PET-OMAD-S (machine-learned potential) run on trigonal nickel monoaluminide (NiAl) (space group P-3m1) finished: volume per atom = 12.6 Å^3/atom [measured: NiAl (Pm-3m): volume 11.96 Å³/atom (diffraction)]
GGA-PBE run on tetragonal FePt2 intermetallic (space group I4/mmm), on the lattice of FeNi2 finished: density of states within about 0.2 eV of the Fermi energy = 1.002 states/eV per atom, avg. Fermi velocity vF = 4.565 10⁵ m/s, spin polarization around the Fermi energy = 25.84 %, max. atomic spin moment ms = 1.861 μ_B
PBE+D3 run on hexagonal potassium sodium selenide (K5NaSe3) (space group P-62m) finished: calculated E_gap = 1.22 eV
GGA-PBEsol run on Hf2GeSiO8 (space group I-4m2), +4.5% shear strain between [110] and [001] finished: strain-induced change in total energy = 6.783 meV atom⁻¹, shear stress σs = 4.299 GPa
TPSS run on anti-Ruddlesden–Popper As2Ca4O, +1% uniaxial strain along [001] finished: CBM effective mass = 0.27 m_0
PBE+D3(BJ) run on trigonal Mo2Se3Te (space group P3m1), -1.2% biaxial strain in the (0001) plane finished: CBM effective mass = 0.48 m_0
HSE06@PBE run on Ga5AlAs6 (space group Pm), on the lattice of Ga5AlP6 finished: calculated E_gap = 1.82 eV
GGA-PBE run on L10 GaTi (space group P4/mmm), at 3 GPa finished: volume per atom = 15.4 Å^3/atom
GGA-PBEsol run on L10 CoPt, at 6 GPa finished: lattice constant a = 2.640 angstrom, unit-cell parameter c = 3.623 angstrom, theoretical density = 16.70 g/cm^3, mean nearest-neighbor separation = 2.601 angstrom, min. Pt–1NN distance = 2.601 angstrom, first-shell Pt bond distance (max.) = 2.640 angstrom [measured: CoPt (P4/mmm) at ambient pressure: a = 2.691, c = 3.684 Å (diffraction); CoPt (phase not stated) at ambient pressure: density 15.74 g/cm³ (annealed, partially ordered)]
GGA-PBEsol run on M'-lutetium tantalate (space group P2/c), +3% biaxial strain in the (001) plane, other dimensions held finished: calculated E_gap = 4.05 eV
PET-OMat-S (machine-learned potential) run on orthorhombic YZr2Ni3Al3 intermetallic (space group Ima2) finished: G_Hill = 51.73 GPa, E_Hill = 134.8 GPa, frequency of the highest optical mode at Γ in the computed cell = 328.9 cm⁻¹, energy relative to the ordered Amm2 structure = -13.85 meV atom⁻¹
r2SCAN meta-GGA run on hexagonal GeO4Si (space group P63mc) finished: calculated E_gap = 4.72 eV
r2SCAN meta-GGA run on Ni2AgSn (space group Fm-3m), on the lattice of Ni2MnSn finished: net magnetic moment μ = 0.00 μB/atom
r2SCAN meta-GGA run on monoclinic strontium vanadium nitride (SrVN2) (space group P21/c) finished: volume per atom = 15.0 Å^3/atom
HSE06 hybrid DFT run on VMoI6 (space group P-31m) finished: net magnetic moment μ = 0.62 μB/atom
GGA-PBEsol run on SnSi4C2Ge3 (space group Cm), +2% biaxial strain in the (001) plane finished: density of states within about 0.2 eV of the Fermi energy = 0.071 states/eV per atom, strain-induced change in total energy = 8.583 meV atom⁻¹, mean in-plane stress (negative in compression) = 3.856 GPa